Calculated properties

## MgAl$_{2}$Se$_{4}$ [No. 121]
PET-OMat-S+D3(BJ) (machine-learned potential) results
elastic stiffness constant C$_{44}$: 20.61 GPa
ν$_{H}$: 0.308

## NiSi [No. 59]
SevenNet-0 (machine-learned potential) results
remark: doubtful: it relaxed to a cell whose proportions differ from the given one's by over 8%
elastic stiffness constant C$_{44}$: 52.55 GPa
ν$_{H}$: 0.412
polycrystalline P-wave velocity: 5.874 km s⁻¹
transverse elastic wave velocity in the polycrystal: 2.276 km s⁻¹
Debye temperature (elastic): 338.6 K
experiment: NiSi (Pnma): Debye temperature = 497 K (single crystal, calorimetric, T^3 term of the low-temperature specific heat)

## Ti$_{3}$MoC$_{4}$ [No. 166]
MACE-MPA-0 (machine-learned potential) results
elastic stiffness constant C$_{44}$: 230.0 GPa
ν$_{H}$: 0.224
polycrystalline P-wave velocity: 9.796 km s⁻¹
transverse elastic wave velocity in the polycrystal: 5.846 km s⁻¹
Debye temperature (elastic): 888.4 K

## FeGaAl [No. 107]
GGA-PBEsol results
elastic stiffness constant C$_{44}$: 153.2 GPa
ν$_{H}$: 0.238
polycrystalline P-wave velocity: 6.594 km s⁻¹
transverse elastic wave velocity in the polycrystal: 3.868 km s⁻¹
Debye temperature (elastic): 550.2 K

## GeSbSe$_{3}$ [No. 148]
PET-OMat-S+D3(BJ) (machine-learned potential) results
elastic stiffness constant C$_{44}$: 12.10 GPa
highest Γ-point phonon frequency of the simulation cell: 305.6 cm^-1
ν$_{H}$: 0.278

## Rh$_{4}$Ni [No. 166]
MACE-MPA-0 (machine-learned potential) results
elastic stiffness constant C$_{44}$: 117.0 GPa
ν$_{H}$: 0.287
polycrystalline P-wave velocity: 6.199 km s⁻¹
transverse elastic wave velocity in the polycrystal: 3.387 km s⁻¹
Debye temperature (elastic): 470.5 K

## Sc$_{4}$AgIn$_{2}$Ga [No. 166]
PET-OMAD-S (machine-learned potential) results
elastic stiffness constant C$_{44}$: 19.53 GPa
ν$_{H}$: 0.380
polycrystalline P-wave velocity: 4.125 km s⁻¹
transverse elastic wave velocity in the polycrystal: 1.814 km s⁻¹
Debye temperature (elastic): 223.8 K

## Zr4RuAlC2 [P-6m2]
PET-OMat-S (machine-learned potential) results
elastic stiffness constant C$_{44}$: 50.24 GPa
ν$_{H}$: 0.294
polycrystalline P-wave velocity: 5.854 km s⁻¹
transverse elastic wave velocity in the polycrystal: 3.164 km s⁻¹
Debye temperature (elastic): 412.4 K

## NbFe$_{2}$In [No. 225]
GGA-PBEsol results
elastic stiffness constant C$_{44}$: 109.7 GPa
ν$_{H}$: 0.289
polycrystalline P-wave velocity: 6.067 km s⁻¹
transverse elastic wave velocity in the polycrystal: 3.305 km s⁻¹
Debye temperature (elastic): 456.9 K

## Y$_{3}$PtZn$_{2}$ [No. 164]
PET-OMAD-S (machine-learned potential) results
elastic stiffness constant C$_{44}$: 31.68 GPa
ν$_{H}$: 0.310
polycrystalline P-wave velocity: 4.064 km s⁻¹
transverse elastic wave velocity in the polycrystal: 2.132 km s⁻¹
Debye temperature (elastic): 256.7 K

## PoBiBr [No. 156]
PET-MAD-S 1.6+D3(BJ) (machine-learned potential) results
elastic stiffness constant C$_{44}$: 13.32 GPa
ν$_{H}$: 0.286

## WMn$_{2}$ [No. 194]
PET-OMat-S (machine-learned potential) results
elastic stiffness constant C$_{44}$: 94.23 GPa
ν$_{H}$: 0.328

## CdZn2Se2Te [P3m1]
Stillinger-Weber (force field) results
elastic stiffness constant C$_{44}$: 23.27 GPa
ν$_{H}$: 0.304
polycrystalline P-wave velocity: 4.229 km s⁻¹
transverse elastic wave velocity in the polycrystal: 2.243 km s⁻¹
Debye temperature (elastic): 251.4 K

## ScRuCo$_{2}$C [No. 123]
MACE-MPA-0 (machine-learned potential) results
elastic stiffness constant C$_{44}$: 74.43 GPa
ν$_{H}$: 0.289
polycrystalline P-wave velocity: 6.137 km s⁻¹
transverse elastic wave velocity in the polycrystal: 3.344 km s⁻¹
Debye temperature (elastic): 486.6 K

## ordered Cd$_{0.75}$Zn$_{0.25}$Se [No. 121]
GGA-PBEsol results
elastic stiffness constant C$_{44}$: 26.00 GPa
ν$_{H}$: 0.353
polycrystalline P-wave velocity: 3.773 km s⁻¹
transverse elastic wave velocity in the polycrystal: 1.799 km s⁻¹
Debye temperature (elastic): 202.2 K

## TaCo2In [Fm-3m]
GGA-PBEsol results
elastic stiffness constant C$_{44}$: 116.0 GPa
max. atomic spin moment m$_{s}$: 0.997 μB
ν$_{H}$: 0.307

## RuCoNi$_{2}$ [No. 166]
PET-OMat-S (machine-learned potential) results
elastic stiffness constant C$_{44}$: 94.35 GPa
ν$_{H}$: 0.292
polycrystalline P-wave velocity: 6.010 km s⁻¹
transverse elastic wave velocity in the polycrystal: 3.255 km s⁻¹
Debye temperature (elastic): 475.4 K

## CaMgAg$_{5}$ [No. 119]
GGA-PBEsol results
elastic stiffness constant C$_{44}$: 19.64 GPa
ν$_{H}$: 0.349
polycrystalline P-wave velocity: 3.865 km s⁻¹
transverse elastic wave velocity in the polycrystal: 1.862 km s⁻¹
Debye temperature (elastic): 232.8 K

## WPt$_{3}$Cu$_{2}$ [No. 123]
EAM (force field) results
remark: doubtful: it relaxed to a cell whose proportions differ from the given one's by over 8%
elastic stiffness constant C$_{44}$: 75.91 GPa
ν$_{H}$: 0.378
polycrystalline P-wave velocity: 3.841 km s⁻¹
transverse elastic wave velocity in the polycrystal: 1.701 km s⁻¹
Debye temperature (elastic): 236.7 K

## CsLiTiF6 [P312]
PET-MAD-S 1.6 (machine-learned potential) results
elastic stiffness constant C$_{44}$: 13.96 GPa
ν$_{H}$: 0.310
polycrystalline P-wave velocity: 3.718 km s⁻¹
transverse elastic wave velocity in the polycrystal: 1.949 km s⁻¹
Debye temperature (elastic): 251.8 K

## FeCu$_{4}$Se$_{4}$ [No. 121]
MACE-MPA-0 (machine-learned potential) results
elastic stiffness constant C$_{44}$: 34.46 GPa
highest Γ-point phonon frequency of the simulation cell: 211.8 cm^-1
ν$_{H}$: 0.290
polycrystalline P-wave velocity: 3.888 km s⁻¹
transverse elastic wave velocity in the polycrystal: 2.115 km s⁻¹
Debye temperature (elastic): 259.6 K

## Ba2SeH2 [P-3m1]
PET-OMat-S (machine-learned potential) results
elastic stiffness constant C$_{44}$: 20.20 GPa
ν$_{H}$: 0.259
polycrystalline P-wave velocity: 3.586 km s⁻¹
transverse elastic wave velocity in the polycrystal: 2.045 km s⁻¹
Debye temperature (elastic): 223.3 K

## ScAuIn [P-62m]
PET-OMat-S (machine-learned potential) results
elastic stiffness constant C$_{44}$: 56.96 GPa
ν$_{H}$: 0.299
polycrystalline P-wave velocity: 3.922 km s⁻¹
transverse elastic wave velocity in the polycrystal: 2.099 km s⁻¹
Debye temperature (elastic): 253.5 K

## BaMgAsH [No. 156]
SevenNet-0 (machine-learned potential) results
elastic stiffness constant C$_{44}$: 20.49 GPa
ν$_{H}$: 0.271
polycrystalline P-wave velocity: 3.750 km s⁻¹
transverse elastic wave velocity in the polycrystal: 2.102 km s⁻¹
Debye temperature (elastic): 244.5 K

## GaSn$_{2}$As [No. 122]
SevenNet-l3i5 (machine-learned potential) results
elastic stiffness constant C$_{44}$: 7.12 GPa
highest Γ-point phonon frequency of the simulation cell: 222.7 cm^-1
ν$_{H}$: 0.414
empirical-model Hv: 1.034 GPa
polycrystalline P-wave velocity: 2.964 km s⁻¹
transverse elastic wave velocity in the polycrystal: 1.138 km s⁻¹

## BaRh3Ge2 [P6/mmm]
HSEsol results
elastic stiffness constant C$_{44}$: 85.69 GPa
ν$_{H}$: 0.270
polycrystalline P-wave velocity: 5.300 km s⁻¹
transverse elastic wave velocity in the polycrystal: 2.977 km s⁻¹
Debye temperature (elastic): 379.1 K

## La2RuNi3Si4 [P-4m2]
MACE-MPA-0 (machine-learned potential) results
elastic stiffness constant C$_{44}$: 65.08 GPa
ν$_{H}$: 0.287

## YInSe2 [R-3m]
GGA-PBEsol results
elastic stiffness constant C$_{44}$: 29.45 GPa
ν$_{H}$: 0.251
polycrystalline P-wave velocity: 3.718 km s⁻¹
transverse elastic wave velocity in the polycrystal: 2.143 km s⁻¹
Debye temperature (elastic): 235.7 K

## Nb$_{2}$Fe$_{3}$Al [No. 194]
PET-OMat-S (machine-learned potential) results
elastic stiffness constant C$_{44}$: 65.89 GPa
highest Γ-point phonon frequency of the simulation cell: 421.7 cm^-1
ν$_{H}$: 0.290
polycrystalline P-wave velocity: 6.247 km s⁻¹
transverse elastic wave velocity in the polycrystal: 3.399 km s⁻¹
Debye temperature (elastic): 471.6 K

## CuCd$_{2}$AlS$_{4}$ [No. 82]
PET-MAD-S 1.6 (machine-learned potential) results
elastic stiffness constant C$_{44}$: 35.83 GPa
highest Γ-point phonon frequency of the simulation cell: 429.6 cm^-1
ν$_{H}$: 0.348
polycrystalline P-wave velocity: 4.869 km s⁻¹
transverse elastic wave velocity in the polycrystal: 2.352 km s⁻¹
Debye temperature (elastic): 282.9 K

## Rh$_{4}$CuAl$_{5}$ [No. 123]
SevenNet-0 (machine-learned potential) results
elastic stiffness constant C$_{44}$: 47.30 GPa
ν$_{H}$: 0.403
polycrystalline P-wave velocity: 5.438 km s⁻¹
transverse elastic wave velocity in the polycrystal: 2.193 km s⁻¹
Debye temperature (elastic): 310.6 K

## Zr$_{2}$ZnN [No. 166]
PET-OMat-S (machine-learned potential) results
elastic stiffness constant C$_{44}$: 73.27 GPa
ν$_{H}$: 0.247
polycrystalline P-wave velocity: 5.639 km s⁻¹
transverse elastic wave velocity in the polycrystal: 3.268 km s⁻¹
Debye temperature (elastic): 426.2 K